Formula; Space group; Case; Method; Remark; Result; observed
Ir2 O12 P5; C2/m; -; SevenNet-0 (machine-learned potential); without LO-TO splitting; highest-frequency Γ mode without LO–TO splitting 983 cm^-1; -
Ba6 O8 Sn1; Fm3̄m; cell parameters taken from Sr₆SnO₈; DFT-HSE06; -; calculated lowest direct bandgap 2.784 eV; -
Hf1 Nb1 S6 Sn1; R3; -; DFT-HSE06; doubtful: it includes the strain energy of another functional's geometry; ΔEf -0.98 eV atom⁻¹; -
L12 VPd₃; -; -; DFT-PBEsol; -; atomic volume 14.2 Å^3/atom; VPd3 (I4/mmm): volume 14.34 Å³/atom (diffraction)
Pt1 Zn8; I4/mmm; -; DFT-r2SCAN; -; "density 9.475 g/cc; mean distance to the closest neighbouring atom 2.692 Å; lattice constant a 8.161 Å; c-axis lattice parameter 3.779 Å; mean bond length between the Zn site and its 12 nearest neighbours 2.704 Å"; -
ordered Mg₀.₅Hg₀.₅Te; Pmn2₁; uniaxial strain ∥ [010]: -1.5%; DFT-r2SCAN; -; atomic volume 34.4 Å^3/atom; -
Al2 C3 Hf5; R3̄m; -; MACE-MPA-0 (machine-learned potential); -; compression modulus 163 GPa; -
ordered Cs₀.₅Li₀.₅O; C2/c; -; SevenNet-l3i5 (machine-learned potential); doubtful: it relaxed to a cell whose proportions differ from the given one's by over 8%; lowest zone-center optical phonon frequency (negative if imaginary) 31.61 cm^-1; -
Cd1 S1 Se3 Zn3; Cm; -; DFT-r2SCAN; -; mean bond length between the Cd site and its 4 nearest neighbours 2.602 Å; -
Na3 O4 Pu1; Fmmm; (001) in-plane biaxial strain of +2.4%; SOGGA; -; total magnetic moment per atom 0.38 Bohr magnetons per atom; -
Cu1 Ga1 Si1 Te4; I4̄; cell parameters taken from CuInSiTe₄; mTASK; -; effective mass of electrons 0.26 m_e; -
MnFe3Ni8; Fmmm; -; MACE-MPA-0 (machine-learned potential); -; atomic volume 11.3 Å^3/atom; -
Au3AgSn3; Cm; -1% biaxial strain in the (100) plane; DFT (LDA); -; calculated electronic band gap 0.00 eV; -
Mn2 O3; R3̄; -; DFT-HSE06; -; maximum local spin moment 4.673 μ_B; Mn2 O3 (Pbca): ordered moment 3.5 μB (for Mn, 2 K, neutron powder diffraction)
MgCd3Ga5; Fmm2; -; DFT-HSE06; -; atomic volume 20.0 Å^3/atom; -
Co2 Ni8 Rh1; C2/m; (010) in-plane biaxial strain of -1.6%; DFT-r2SCAN; -; "D(E) averaged from about 0.4 eV below to about 0.4 eV above EF 1.022 states/eV per atom; spin polarization near the Fermi level -70.61 %; maximum local spin moment 1.941 μ_B"; -